NaCl-type NaBr by AM05 → volume 27.0 Å³ per atom [experimental value: volume 26.65 Å³/atom (305 K, diffraction)]
Fe4Co2PtNi (C2/m) by GGA-PBE → volume 12.1 Å³ per atom
cubic perovskite BaRuO3 (Pm-3m) by RPBE (remark: doubtful) → volume 13.7 Å³ per atom [experimental value: BaRuO3 (R-3m): volume 13.78 Å³/atom (diffraction)]
alpha-V2O5 (Pmmn) by PET-OMat-S (machine-learned potential) (remark: doubtful: it relaxed to a cell whose proportions differ from the given one's by over 8%) → volume 14.1 Å³ per atom [experimental value: volume 12.65 Å³/atom (diffraction)]
Ru7Ag3 (P-6m2) by LDA → volume 13.9 Å³ per atom
2H-InAs by r²SCAN+rVV10 → volume 28.2 Å³ per atom [experimental value: InAs (F-43m): volume 27.79 Å³/atom (diffraction)]
Bh CoPt, 4 GPa by PET-OMat-S (machine-learned potential) → volume 13.3 Å³ per atom [experimental value: CoPt (P4/mmm) at ambient pressure: volume 13.34 Å³/atom (diffraction)]
Zn4InScO7 (P6_3/mmc), under biaxial strain of +1% in the (0001) plane by r²SCAN → volume 12.6 Å³ per atom
ScBi2FeO6 (R3), -2% biaxial strain in the (0001) plane by GGA-PBE → volume 13.2 Å³ per atom
zinc-blende GaSb (F-43m) by PET-OMAD-S (machine-learned potential) → volume 28.5 Å³ per atom
rutile GeO2 (P42/mnm) by PET-OMat-S (machine-learned potential) → volume 9.8 Å³ per atom [experimental value: volume 9.26 Å³/atom (diffraction)]
MgSn2O5 (Cmcm), ε_[010] = +1%, uniaxial by GGA-PBEsol → volume 13.1 Å³ per atom